Computed values

[r2SCAN] HfZr2N3 (P-3m1), +2.4% uniaxial strain along [11-20]: density of states within about 0.4 eV of the Fermi energy = 0.315 states/eV per atom, total energy per atom referenced to zero strain = 7.327 meV atom⁻¹, σ (uniaxial, tension positive) = 8.410 GPa
[r2SCAN] Li7 O6 V1 (R3) (remark: doubtful: it includes the strain energy of another functional's geometry): formation energy = -2.14 eV per atom
[rigid-ion Morse (force field)] ordered Mg0.5Zn0.5O (Pmn21), -2.4% uniaxial strain along [001], other dimensions held: lowest optical phonon frequency at Γ (imaginary shown as negative) = 66.13 cm⁻¹
[PET-OMat-S (machine-learned potential)] B20 nickel monosilicide: mean atomic volume = 11.4 Å³ per atom; vs experiment: NiSi (Pnma): volume 12.09 Å³/atom (diffraction)
[PBEsol] Ag1 Rb2 Sb1 (Cmcm), +1.6% biaxial strain in the (100) plane: theoretical band-gap energy = 1.15 eV
[MACE-MPA-0 (machine-learned potential)] ordered CdS0.5Te0.5 (R3m): G_VRH = 13.68 GPa, polycrystalline Young's modulus (Hill) = 36.85 GPa, elastic tensor component C11 = 62.30 GPa, elastic tensor component C12 = 29.44 GPa, elastic tensor component C13 = 27.01 GPa, elastic tensor component C33 = 69.22 GPa
[PBEsol] K1 O6 Sc1 Ti2 (Amm2): hole effective mass (harmonic mean over directions) = 1.607 m_0
[SevenNet-l3i5 (machine-learned potential)] 3C-SiC (F-43m): G_VRH = 124.8 GPa, polycrystalline Young's modulus (Hill) = 309.1 GPa, relative energy E_rel (reference: R3m structure) = -1.25 meV atom⁻¹, ν_H = 0.238, calculated Vickers hardness (empirical relation) = 18.85 GPa, isotropic aggregate V_P = 10.70 km s⁻¹; vs experiment: shear modulus 168 GPa (β, ZnS type), Young's modulus 410 GPa (β, whisker), Poisson's ratio 0.19 (β), microindentation hardness 25.5 GPa (β), longitudinal speed of sound 11.2 km/s (cubic)
[PBEsol] Mn1 Ni2 Pd1 (R3m) (remark: not the ground state): density of states within about 0.2 eV of the Fermi energy = 1.724 states/eV per atom, average Fermi velocity = 2.093 10⁵ m/s, spin polarisation in the vicinity of the Fermi level = -4.18 %, maximum site-projected spin moment = 1.953 Bohr magnetons
[WC] C1 N1 Ru1 Ti1 (P63mc), at 6 GPa: density of states within about 0.2 eV of the Fermi energy = 0.446 states/eV per atom
[PBEsol+SOC] NiAs-type PtSn: density of states within about 0.2 eV of the Fermi energy = 0.378 states/eV per atom, average Fermi velocity = 9.522 10⁵ m/s
[PBE+D3(BJ)] Cu2 S2 Se2 W1 (Fmm2), -0.8% uniaxial strain along [010]: longest center-to-vertex distance in the Se coordination polyhedron = 2.428 Å, average Poisson strain = 0.246 %
[mBJ] As1 O8 P1 Sc2 (I-4m2), -1.5% biaxial strain in the (001) plane: electron band mass = 0.89 m_0
[r2SCAN+rVV10] ordered Al0.5Ga0.5As0.5P0.5 (Pmm2), -2.4% biaxial strain in the (010) plane: hole effective mass (harmonic mean over directions) = 0.256 m_0, total energy per atom referenced to zero strain = 14.12 meV atom⁻¹, mean in-plane normal stress in the tension-positive convention = -4.484 GPa
[PBE] ordered MgSe0.25Te0.75 (P-4m2), +1.5% biaxial strain in the (100) plane: total energy per atom referenced to zero strain = 2.498 meV atom⁻¹, mean in-plane normal stress in the tension-positive convention = 0.874 GPa
[HSE06] As1 Br1 Mg2 (P3m1): theoretical minimum direct band gap = 0.280 eV
[AM05] Pb3Si5 (Amm2), +1.2% shear strain between [001] and [010]: density of states within about 0.2 eV of the Fermi energy = 0.285 states/eV per atom, total energy per atom referenced to zero strain = 0.233 meV atom⁻¹, shearing stress (τ) = 0.242 GPa
[PET-OMat-S (machine-learned potential)] As1 Nb2 S4 Sc1 (P-3m1): mean atomic volume = 20.0 Å³ per atom
[GFN1-xTB (tight binding)] ordered InP0.5As0.5 (P3m1), P3m1 order with 33% unlike pairs: mean atomic volume = 27.3 Å³ per atom
[PBEsol] Ga2 La1 (P6/mmm): mean atomic volume = 23.1 Å³ per atom; vs experiment: volume 23.72 Å³/atom (293 K, diffraction)
[vdW-DF-cx] Al1 Au1 Br1 N1 (R3m) (remark: without LO-TO splitting): ω_max(Γ) = 716 cm⁻¹
[PET-OMAD-S+D3(BJ) (machine-learned potential)] hexagonal H2CdO2, -2.4% biaxial strain in the (0001) plane, other dimensions held: total energy per atom referenced to zero strain = 5.893 meV atom⁻¹, mean in-plane normal stress in the tension-positive convention = -4.389 GPa
[WC] Sb1 Sc1 Se2 Te1 (R3m), +0.75% uniaxial strain along [1-100]: theoretical band-gap energy = 0.49 eV
[HSE06] Br6 Gd1 Y1, nanosheet: maximum site-projected spin moment = 6.864 Bohr magnetons